Computed values

According to PET-OMAD-S (machine-learned potential), Ti₂InN MAX phase (ε_biax = +1.5% in the (0001) plane) has a volume of 14.3 Å3/atom.
According to HSE06, Hf₃Nb₃Ir₂ in No. 25 has a volume of 18.0 Å3/atom.
According to r²SCAN+D3(BJ), As₂SSe₂ in No. 12 (external pressure of 0.5 GPa) has a volume of 23.0 Å3/atom.
At the r2SCAN level, SnCd₃SSe₃ in No. 107 shows a volume of 23.4 Å3/atom.
At the PET-OMat-S (machine-learned potential) level, Ag₄CuIn₃ in No. 10 shows a volume of 19.4 Å3/atom.
At the PET-MAD-S 1.6 (machine-learned potential) level, MgIn2HfO6 in R-3 (-0.5% uniaxial strain along [1-100]) shows a volume of 12.4 Å3/atom.
At the PET-OMat-S (machine-learned potential) level, HfTi₃C₂Se₂ in No. 156 shows a volume of 14.2 Å3/atom.
At the PBEsol level, FeCoMn in Pnma shows a volume of 9.9 Å3/atom.
At the r²SCAN+D4 level, GaIn3AlN5 in R3m shows a volume of 13.6 Å3/atom.
According to r2SCAN, FeSi-type CrSi (uniaxial strain ∥ [110]: -1.5%) has a volume of 11.7 Å3/atom. As measured, unstrained CrSi (P213) has a volume of 12.33 Å³/atom (diffraction).
According to GFN1-xTB (tight binding), InAl6P7 in R3m has a volume of 22.2 Å3/atom.
According to HSE06, TaMo2 in P63/mmc has a volume of 16.8 Å3/atom.
According to r2SCAN, Mg₇S₂Se₂Te₃ in No. 160 (ε_biax = -1.5% in the (112̄0) plane) has a volume of 27.7 Å3/atom.
At the r2SCAN level, Ca2AlGaN2 in P4mm shows a volume of 15.9 Å3/atom.
At the r²SCAN50 level, MnZnF4 in C2/c shows a volume of 11.2 Å3/atom.
At the SCAN level, Co₂NiAl in No. 225 (uniaxial strain ∥ [111]: +0.8%) (remark: doubtful) shows a volume of 11.0 Å3/atom.
At the HSE06 level, Cd₃Mg₃S₂Se₄ in No. 156 shows a volume of 26.4 Å3/atom.
According to PET-OMat-S (machine-learned potential), GaAl₃SbAs₃ in No. 156 has a volume of 25.2 Å3/atom.
According to r2SCAN, ReCo₃ in No. 194 (remark: doubtful) has a volume of 11.2 Å3/atom.
At the HSE06 level, CdHg4Se3STe in C2221 shows a volume of 29.7 Å3/atom.
According to MACE-MPA-0 (machine-learned potential), Hf₃Sc₃Rh₄In₆ in No. 38 has a volume of 19.8 Å3/atom.
At the PBEsol level, wurtzite CdS in No. 186 (starting from the wurtzite structure) shows a volume of 24.8 Å3/atom. When it is measured, the volume is 25.12 Å³/atom (diffraction).
At the rev-vdW-DF2 level, C16H22Br6F2N2Sn in P-1 shows a volume of 12.6 Å3/atom. When C16H22Br6F2N2Sn (P-1) is measured, the volume is 12.91 Å³/atom (296 K, diffraction).
According to PET-OMAD-S (machine-learned potential), In₃B₂As₅ in No. 44 (ε_biax = +3% in the (100) plane) has a volume of 22.2 Å3/atom.